| compound | space group | system | lab value | functional | remark | calculated smallest direct gap [eV] |
|---|---|---|---|---|---|---|
| CuInSSe | R3m | - | CuInSSe (I-42d): band gap = 1.25 eV (powder, diffuse reflectance) | HSE06 | - | 0.324 |
| TlGaGe$_2$Te$_2$ | R3m | free-standing 2D crystal, 1-layer-thick film | - | HSE06 | - | 0.355 |
| cubic boron arsenide | F$\bar{4}$3m | (110) surface, 15.2-Å-thick slab | bulk BAs (zinc blende, F-43m): smallest direct gap = 4.12 eV (300 K, spectroscopic ellipsometry) | r2SCAN | - | 1.740 |
| 1T-hafnium diselenide | - | free-standing 2D crystal, 3 layers thick | bulk HfSe2 (1T, P-3m1): smallest direct gap = 2.02 eV (reflectivity) | r²SCAN+rVV10 | - | 1.764 |
| ZrSeS$_2$ | Pm | free-standing 2D crystal, 1-layer-thick film | - | HSE06@PBE | - | 1.866 |
| TlTaS$_3$ | Pnma | (010) surface, 3.5-Å-thick slab | bulk TlTaS3 (chain structure of edge-sharing double octahedra, Pnma): band gap = 0.78 eV (powder, optical measurement) | rev-vdW-DF2 | - | 1.278 |
| ordered GaTe$_{0.5}$Se$_{0.5}$ | P6$_3$mc | free-standing 2D crystal, 1-layer-thick film | GaTe0.5Se0.5 (alloy, monoclinic, C2/m): band gap = 1.8 eV (nanostructure, photoluminescence) | r²SCAN+D3(BJ) | - | 1.745 |
| ordered Cd$_{0.5}$Zn$_{0.5}$O | Pmn2$_1$ | (100) surface, 6.8-Å-thick slab | - | HSE06@PBE | - | 2.422 |
| ordered Ge$_{0.25}$Si$_{0.75}$ | Imm2 | (010) surface, d$_{slab}$ = 6.4 Å, hydrogen termination | - | r2SCAN | - | 1.325 |
| orthorhombic germanium monosulfide | - | - | smallest direct gap = 1.6 eV (single crystal, room-temperature absorption) | LDA | - | 1.059 |
| LiSn$_2$As$_2$ | - | (11$\bar{2}$0) slab, thickness of about 8 Å, with substitution of the outermost Sn by Zn | - | HSE03 | doubtful: the step to a band edge, which was taken from another method's bands, may not hold here | 0.653 |
| ordered Mg$_{0.5}$Cd$_{0.5}$S | P3m1 | - | - | r2SCAN | - | 2.494 |